cubic PdCa<sub>2</sub>O<sub>4</sub> [#227] | WC | density of states within about 0.4 eV of the Fermi level 1.025 states/eV per atom
monoclinic Sn<sub>6</sub>Cu<sub>3</sub>Co [#14] | HSE06 | density of states within about 0.4 eV of the Fermi level 0.358 states/eV per atom
cubic Cr<sub>4</sub>MoHf [#216], neutral Hf vacancy (V<sub>Hf</sub>), calculated in a cell of 24 atoms | r2SCAN | density of states within about 0.4 eV of the Fermi level 0.744 states/eV per atom
Sn<sub>3</sub>TaS<sub>6</sub>Se<sub>2</sub>, neutral Sn vacancy (V<sub>Sn</sub>) (next to 6 S) in a sheet, calculated in a cell of 36 atoms | EV93 | density of states within about 0.4 eV of the Fermi level 0.265 states/eV per atom
Ti12AgZn3 [P4/mmm], Au substituting for Zn (site 2 of 2), 1 in 6 | HSE06 | density of states within about 0.4 eV of the Fermi level 0.887 states/eV per atom
L10 PtCo | HSE06 (remark: doubtful: the cell isn't fully relaxed) | density of states within about 0.4 eV of the Fermi level 0.555 states/eV per atom | spin polarisation near the Fermi level -68.93 % | largest spin moment on one atom 2.381 μB [expt.: ordered moment = 1.7 μB (for Co, on a powder)]
tetragonal Pt<sub>3</sub>Mg<sub>5</sub> [#140] | PBEsol | density of states within about 0.4 eV of the Fermi level 0.368 states/eV per atom
LiSr3IrO6 [R-3c], Ni substituting for Ir, 1 in 4 | r2SCAN | density of states within about 0.4 eV of the Fermi level 0.227 states/eV per atom | spin polarisation near the Fermi level -96.83 % | net spin moment of the cell 7 μB | largest spin moment on one atom 1.138 μB
V6B3C [C2/m] | r2SCAN | density of states within about 0.4 eV of the Fermi level 0.479 states/eV per atom | energy of mixing from V3C2 and V3B2 in the Cmcm structure -77.74 meV/atom
orthorhombic Ba<sub>2</sub>Pd<sub>4</sub>SbBi<sub>3</sub> [#21] | r2SCAN+SOC | density of states within about 0.4 eV of the Fermi level 0.513 states/eV per atom
tetragonal Ru<sub>3</sub>Nb<sub>2</sub>Ca [#123], W on the Nb site (W<sub>Nb</sub>), 1 out of 8 | r2SCAN | density of states within about 0.4 eV of the Fermi level 0.774 states/eV per atom
orthorhombic Ga<sub>4</sub>Zn<sub>3</sub>Ca<sub>2</sub>Si [#21] | r2SCAN | density of states within about 0.4 eV of the Fermi level 0.232 states/eV per atom
orthorhombic NiCu<sub>3</sub>Ru<sub>2</sub>W<sub>2</sub> [#69] | HSE06 | density of states within about 0.4 eV of the Fermi level 0.479 states/eV per atom | shear modulus (Hill average) 62.41 GPa | Young's modulus (Hill average) 172.6 GPa | energy of mixing from WRuNi2 and WRuCu2 in the P4/mmm structure 8.028 meV/atom | Poisson's ratio (Hill average) 0.383 | longitudinal speed of sound in a polycrystal 5.015 km/s
tetragonal MnMoV<sub>2</sub> [#123] | HSE06 | density of states within about 0.4 eV of the Fermi level 0.464 states/eV per atom
TiMoNi2Al4 [Pmm2], W substituting for Mo, 1 in 4 | TM | density of states within about 0.4 eV of the Fermi level 0.664 states/eV per atom
rhombohedral Zr<sub>3</sub>O [#167], Pb on the Zr site (Pb<sub>Zr</sub>), 1 out of 24 | mBEEF | density of states within about 0.4 eV of the Fermi level 0.596 states/eV per atom